DFT results

| Compound | Space group | System | Method | Remark | Result | measured |
|---|---|---|---|---|---|---|
| LuAgF$_{4}$ | I4/mcm | - | DFT-r2SCAN | - | ΔE$_{f}$ -3.29 eV per atom | - |
| wolframite-type MnMoO$_{4}$ | - | - | DFT-PBE | - | V/N 11.3 Å³/atom | MnMoO4 (C2/m): volume = 14.23 Å³/atom (diffraction) |
| MnNbO$_{4}$ | P-1 | - | a Pourbaix diagram (r2SCAN+U, with tabulated energies of ions and oxides) | - | max. dissolved or volatilized atom fraction (O and H not counted, pH 0, E = 1.23 to 1.8 V) 50 %; volume ratio of oxygen-containing solid products to the parent phase at its least stable potential between 1.23 and 1.8 V at pH 0 0.6; max. ΔG$_{pbx}$ (pH 0, 1.23 to 1.8 V) 0.24 eV per atom | - |
| NaBaAs | Pnma | - | r2SCAN+rVV10 | - | magnetic moment per atom 0.00 Bohr magnetons per atom | - |
| NiIr5Si2 | I422 | - | DFT-r2SCAN | - | largest atomic magnetic moment 0.61 Bohr magnetons; spontaneous magnetization 0.09 T; Fermi-level spin polarization magnitude 32 %; energy of the lowest non-ferromagnetic order relative to the ferromagnetic state 17 meV per magnetic atom | - |
| Ca$_{2}$PbIrO$_{6}$ | P2$_{1}$ | - | DFT-r2SCAN | - | largest atomic magnetic moment 1.02 Bohr magnetons; spontaneous magnetization 0.00 T; energy of the lowest non-ferromagnetic order relative to the ferromagnetic state -117 meV per magnetic atom | - |
| Cs$_{2}$PtAs$_{2}$ | Cmcm | - | DFT-PBE | - | ΔE$_{f}$ -0.33 eV per atom | - |
| CuSnO$_{3}$ | P-1 | - | DFT-r2SCAN | - | ΔE$_{f}$ -1.31 eV per atom | - |
| CaLuScO$_{4}$ | Cmc2$_{1}$ | - | DFT-PBEsol | - | ΔE$_{f}$ -3.43 eV per atom | - |
| Sr$_{2}$MnTcO$_{6}$ | I4/mmm | - | r2SCAN+U | - | ΔE$_{f}$ -2.51 eV per atom | - |
| TlBF$_{4}$ | C2/c | - | r2SCAN+rVV10 | - | bulk modulus 29 GPa | TlBF4 (Pnma): bulk modulus = 16.8 GPa |
| LuTl$_{3}$B | Pm-3m | - | DFT-r2SCAN | - | V/N 24.4 Å³/atom | - |
| SrCu$_{2}$SiS$_{4}$ | I-42m | - | DFT-r2SCAN | - | ρ 3.90 g/cc; energy above the convex hull of competing phases 24 meV atom⁻¹; cohesive energy (E$_{coh}$) 4.29 eV per atom | SrCu2SiS4 (phase not stated): density = 3.825 g/cm³ (X-ray density, trigonal) |
| Mn$_{3}$TeCl$_{4}$ | P3m1 | - | r2SCAN+U+rVV10 | the magnetic order is undecided | magnetic moment per atom 0.62 Bohr magnetons per atom | - |
| Ir$_{2}$ZrGa | I4/mmm | - | DFT-PBE | - | modulus of rigidity 77 GPa; E-modulus 206 GPa | - |
| RbMn$_{2}$PTe | I4mm | - | DFT-r2SCAN | - | largest atomic magnetic moment 3.95 Bohr magnetons; spontaneous magnetization 0.00 T; energy of the lowest non-ferromagnetic order relative to the ferromagnetic state -395 meV per magnetic atom | - |
| Na8Fe2Bi7As2 | I4/mmm | - | DFT-r2SCAN | - | magnetic moment per atom 0.00 Bohr magnetons per atom | - |
| Li2MgBeH6 | P-1 | - | DFT-r2SCAN | - | computed band gap E$_{g}$ 3.73 eV | - |
| LaNi$_{4}$Cu | P6/mmm | double counting: fixed, kelvin: 600 | PBEsol+DMFT at 600 K with a fixed double counting | - | proportion of states on the magnetic ions at the poorer edge of the DMFT band gap, defined as 0 if the gap is absent or set by a broad band 0.0 % | - |
| RbNi$_{2}$O$_{4}$ | R-3m | - | r2SCAN+U | - | ΔE$_{f}$ -1.10 eV per atom | - |
| RbMnCl$_{4}$ | Amm2 | - | r2SCAN+U+rVV10 | - | largest atomic magnetic moment 3.83 Bohr magnetons; spontaneous magnetization 0.28 T; Fermi-level spin polarization magnitude 100 %; energy of the lowest non-ferromagnetic order relative to the ferromagnetic state 5 meV per magnetic atom | - |
| rock-salt NiO | - | - | PBE+U | - | V/N 9.6 Å³/atom | volume = 9.12 Å³/atom (diffraction) |
| BaZnAl | P-6m2 | - | DFT (LDA) | - | V/N 27.5 Å³/atom | - |
| TlLuO$_{2}$ | R-3m | - | HSE06+D3 | - | computed minimum direct energy gap 2.15 eV; ρ 10.87 g/cc; energy above the convex hull of competing phases 95 meV atom⁻¹ | - |